{"compound": "α-quartz germanium oxide", "system": "(0001) surface, thickness t = 7.6 Å", "method": "HSE06@PBE", "calculated smallest direct gap [eV]": 4.595, "measured": "bulk GeO2 (hexagonal, quartz type, P3121): band gap 6.6 eV"}
{"compound": "monoclinic caustic soda", "method": "HSE06@PBE", "calculated smallest direct gap [eV]": 4.859}
{"compound": "tetragonal ordered Cs0.5Li0.5Br", "space_group": "P4/nmm", "system": "(100) surface, thickness t = 13.1 Å", "method": "HSE06@PBE", "calculated smallest direct gap [eV]": 5.341}
{"compound": "AlN", "space_group": "Fm-3m", "method": "HSE06", "calculated smallest direct gap [eV]": 7.087, "measured": "AlN (F-43m): smallest direct gap 5.93 eV (film, spectroscopic ellipsometry)"}
{"compound": "Sn2GeZnO4", "space_group": "Pm", "system": "sheet, 2 layers", "method": "optB88-vdW", "calculated smallest direct gap [eV]": 1.735}
{"compound": "tetragonal ordered Sc0.8In0.2N", "space_group": "I4/mmm", "method": "HSE03", "calculated smallest direct gap [eV]": 1.058}
{"compound": "In2Te5", "space_group": "Cmc21", "system": "sheet, 2 layers", "method": "r2SCAN+D4", "calculated smallest direct gap [eV]": 1.393}
{"compound": "cubic SnTe2 (tin ditelluride)", "space_group": "Pa-3", "system": "(001) surface, thickness t = 14.9 Å", "method": "LDA", "calculated smallest direct gap [eV]": 0.483}
{"compound": "orthorhombic TiSiO4 (titanium orthosilicate)", "space_group": "Cmmm", "system": "(100) surface, thickness t = 9.4 Å", "method": "PBEsol", "calculated smallest direct gap [eV]": 0.636}
{"compound": "monoclinic PbSnO2", "space_group": "P21/m", "system": "isolated sheet, 2-layer", "method": "HSE06@PBE", "calculated smallest direct gap [eV]": 2.864}
{"compound": "orthorhombic Bi4O4Cl3Br", "space_group": "Amm2", "system": "isolated sheet, 1-layer", "method": "PBEsol+D3(BJ)", "calculated smallest direct gap [eV]": 2.511}
{"compound": "orthorhombic ordered In0.5Ga0.5P", "space_group": "Pmn21", "method": "HSEsol", "calculated smallest direct gap [eV]": 1.695, "measured": "In0.5Ga0.5P (alloy, F-43m): band gap 1.92 eV (298 K, totally disordered alloy, near 1:1 Ga:In)"}
{"compound": "rhombohedral GaBN2", "space_group": "R3m", "system": "(11-20) surface, thickness t = 8.6 Å", "method": "PBEsol", "calculated smallest direct gap [eV]": 2.183}
{"compound": "Al5P2As3", "space_group": "R3m", "system": "(11-20) surface, 4.0 Å film", "method": "HSE06", "calculated smallest direct gap [eV]": 2.919}
{"compound": "trigonal Ga2AlAs3", "space_group": "P3m1", "method": "PBE+D3(BJ)", "calculated smallest direct gap [eV]": 0.716}
{"compound": "trigonal ordered CdSe0.5Te0.5", "space_group": "P3m1", "method": "HSE06@PBE", "calculated smallest direct gap [eV]": 0.939}